Simulation summary

- CoIn (Pm-3m): LAK cell volume per atom 16.6 Å³ per atom
- BaO2 (Immm): DFT-r2SCAN cell volume per atom 18.3 Å³ per atom [measured: BaO2 (I4/mmm): volume = 16.52 Å³/atom (diffraction)]
- diamond (C), uniaxially strained by +2.4% along [111]: MS0 cell volume per atom 5.7 Å³ per atom [measured: unstrained C (Fd-3m): volume = 5.67 Å³/atom (diffraction)]
- CdSe (Fm-3m), under biaxial strain of +1% in the (001) plane: HSE12 cell volume per atom 23.2 Å³ per atom [measured: unstrained CdSe (P63mc): volume = 28.05 Å³/atom (diffraction)]
- Be4ZnS5 (R3m): DFT-PBEsol cell volume per atom 15.1 Å³ per atom
- CaNiSn (P4/nmm): r2SCAN+rVV10 cell volume per atom 22.1 Å³ per atom
- Ti2Si3 (Fdd2): DFT-PBEsol cell volume per atom 13.9 Å³ per atom
- BaPdCdGa (R3m), uniaxially strained by +1% along [0001]: DFT-r2SCAN cell volume per atom 26.6 Å³ per atom
- CuPt-ordered GaAlAs2 (R3m), at 2 GPa: DFT-PBEsol cell volume per atom 22.2 Å³ per atom
- LaCu2Ga3 (P6/mmm), under biaxial strain of -1.6% in the (10-10) plane: PET-OMat-S (machine-learned potential) cell volume per atom 17.3 Å³ per atom
- ZrHfNbN3 (P3m1), under biaxial strain of -1.5% in the (0001) plane: PET-OMat-S (machine-learned potential) cell volume per atom 11.5 Å³ per atom
- α-quartz SiO2: r2SCAN+D3(BJ) cell volume per atom 12.4 Å³ per atom [measured: volume = 12.62 Å³/atom (diffraction)]